Compound & Symmetry & Method & Remark & Volume [Å3/atom] & measured \\
\hline
Fe1 Mn1 Ni1 Pt1 & #160 & DFT-PBEsol & not the ground state & 12.7 & - \\
wolframite-type scandium tantalate & - & SevenNet-0 (machine-learned potential) & - & 12.0 & - \\
ordered CaTe₀.₅Se₀.₅ & #123 & DFT-PBEsol & - & 28.4 & - \\
arsenic triselenide & #14 & PET-MAD-S 1.6+D3(BJ) (machine-learned potential) & - & 26.2 & volume = 25.93 Å³/atom (diffraction) \\
spinel Cu₂GeO₄ & - & SevenNet-0 (machine-learned potential) & - & 11.6 & - \\
ordered Sc₀.₆In₀.₄N & #166 & SevenNet-0 (machine-learned potential) & - & 12.0 & - \\
Au1 In1 Sb2 & #160 & DFT-PBE & - & 33.0 & - \\
Bi2 In2 Ni3 & #12 & DFT-PBE & - & 19.9 & - \\
Ba2 O6 Ti1 Zr1 & #38 & SevenNet-0 (machine-learned potential) & - & 14.6 & - \\
La1 Nb2 O14 Y5 & #12 & SevenNet-0 (machine-learned potential) & - & 13.7 & - \\
Ca1 La1 Sn1 & #194 & DFT-r2SCAN & - & 31.3 & - \\
C2 Ta1 V1 & #123 & SevenNet-0 (machine-learned potential) & - & 10.2 & - \\